formula, space group, functional, result, expt.
NbVMn₆ intermetallic, "P4/mmm, tetragonal", r2SCAN meta-GGA, B_0 92 GPa, -
copper hafnium oxide (Cu₂HfO₅), "P1, triclinic", r2SCAN meta-GGA, magnetization M 0.0 Bohr magnetons per atom, -
beta-MoB, Cmcm, r2SCAN meta-GGA, cell volume per atom 10 Å^3/atom, MoB (I41/amd): volume = 10.23 Å³/atom (diffraction)
SnRuSi₂As₅, "P1̄, triclinic", r2SCAN+rVV10, density ρ 5.88 g/cm³; E_compound − E_competing phases 149 meV atom⁻¹; atomization energy per atom 3.99 eV atom⁻¹; density of states at the Fermi energy 0.03 per eV per atom, -
Pd2S, I-42d, r2SCAN+rVV10, formation enthalpy -0.2 eV atom⁻¹, -
Pb2Ta2O7, Ima2, r2SCAN meta-GGA, magnetization M 0.0 Bohr magnetons per atom, -
potassium strontium silicide (K₂SrSi₄), "Ima2, orthorhombic", r2SCAN meta-GGA, cell volume per atom 29 Å^3/atom, -
silver bismuth selenide (Ag₂Bi₄Se₇), "R3̄m, rhombohedral", r2SCAN with spin-orbit coupling, "E_inv (r2SCAN, negative for inverted bands) -0.22 eV", -